Task: estimate the rev-vdW-DF2 result for In3Ga3P5As [Cm].
Answer: calculated largest Eg near the Fermi energy 0.325 eV and calculated highest occupied to lowest unoccupied eigenvalue gap 0.325 eV

Q: What does HSE06@PBE give for a Mgᵢ⁰ center in trigonal Mg₆S₅Se [P3m1, no. 156] (36-site supercell)?
A: The calculated largest Eg near the Fermi energy is 2.709 eV and the calculated highest occupied to lowest unoccupied eigenvalue gap is 1.278 eV.

Q: What does PBE0 give for tetragonal GeSi₂ [I-4m2, no. 119]?
A: The calculated largest Eg near the Fermi energy is 1.829 eV and the calculated highest occupied to lowest unoccupied eigenvalue gap is 1.829 eV.

Q: What does r2SCAN give for monoclinic ordered In₀.₂Al₀.₈Sb [Cm, no. 8]?
A: The calculated largest Eg near the Fermi energy is 1.195 eV and the calculated highest occupied to lowest unoccupied eigenvalue gap is 1.195 eV.

Q: What does HSE06@PBE give for monoclinic ordered Si₀.₅Sn₀.₅ [Cm, no. 8]?
A: The calculated largest Eg near the Fermi energy is 0.928 eV and the calculated highest occupied to lowest unoccupied eigenvalue gap is 0.928 eV.

Task: estimate the HSE06@PBE result for a V(Te)⁰ center in monoclinic Ge₄SSe₂Te [Pm, no. 6] (32-site supercell).
Answer: calculated largest Eg near the Fermi energy 0.880 eV and calculated highest occupied to lowest unoccupied eigenvalue gap 0.880 eV

Task: estimate the PBEsol result for orthorhombic B₄NP₃ [Pmm2, no. 25].
Answer: calculated largest Eg near the Fermi energy 0.578 eV and calculated highest occupied to lowest unoccupied eigenvalue gap 0.578 eV

Task: estimate the PBE result for an Al(Zn) center in hexagonal ZnSe (doped with 16.7% aluminum and biaxially strained by +2% in the (0001) plane).
Answer: calculated largest Eg near the Fermi energy 1.122 eV and calculated highest occupied to lowest unoccupied eigenvalue gap 0.000 eV
Experiment gives undoped ZnSe (wurtzite, P63mc) a band gap of 2.8 eV.

Q: What does HSE06@PBE give for a B(Be) center in trigonal BeBr₂ [P3₁21, no. 152] (1 out of 9) (remark: doubtful)?
A: The calculated largest Eg near the Fermi energy is 2.642 eV.

Q: What does PBEsol give for an I(Se) center (site 2 of 8) in monoclinic Cd₅Hg₂ZnSe₈ [Cm, no. 8] (x_I = 6.25%)?
A: The calculated largest Eg near the Fermi energy is 0.241 eV and the calculated highest occupied to lowest unoccupied eigenvalue gap is 0.000 eV.

Task: estimate the PBE result for a Ta(Nb)⁰ center in rhombohedral Li₂TaNbO₆ [R3, no. 146] (40-site supercell).
Answer: calculated largest Eg near the Fermi energy 3.583 eV and calculated highest occupied to lowest unoccupied eigenvalue gap 3.583 eV

Task: estimate the PBE result for a Bi(Hf) center in a sheet of HfSSe (x_Bi = 14.3%) (remark: doubtful: the moment doesn't fit the electron count, so bands are partly filled on this k-mesh).
Answer: calculated largest Eg near the Fermi energy 1.248 eV and calculated highest occupied to lowest unoccupied eigenvalue gap 0.000 eV

Q: What does rSCAN give for a Te(Sb) center (next to 4 In) in tetragonal In₂AlSb₃ [I-4m2, no. 119] (1 out of 15)?
A: The calculated largest Eg near the Fermi energy is 0.466 eV and the calculated highest occupied to lowest unoccupied eigenvalue gap is 0.000 eV.

Task: estimate the optB86b-vdW result for an Asᵢ⁰ center in cubic BAs (32-site supercell) (remark: doubtful: the moment doesn't fit the electron count, so bands are partly filled on this k-mesh).
Answer: calculated largest Eg near the Fermi energy 0.399 eV and calculated highest occupied to lowest unoccupied eigenvalue gap 0.000 eV
In experiments on undoped BAs (zincblende, F-43m), the band gap is 1.83 eV (single crystal, UV-Vis transmission).

Task: estimate the PBE result for a V(Si)⁰ center (site 3 of 5) in monoclinic ordered Ge₀.₅Si₂.₅N₄ [Pm, no. 6] (28-site supercell).
Answer: calculated largest Eg near the Fermi energy 3.007 eV and calculated highest occupied to lowest unoccupied eigenvalue gap 0.000 eV

Task: estimate the optB88-vdW result for a Mg(Sb) center in orthorhombic SbSeI [Pnma, no. 62] (x_Mg = 25%).
Answer: calculated largest Eg near the Fermi energy 1.270 eV and calculated highest occupied to lowest unoccupied eigenvalue gap 0.000 eV
When undoped SbSeI (Pnma) is measured, the optical gap is 1.66 eV (single crystal, 300 K, optical transmission).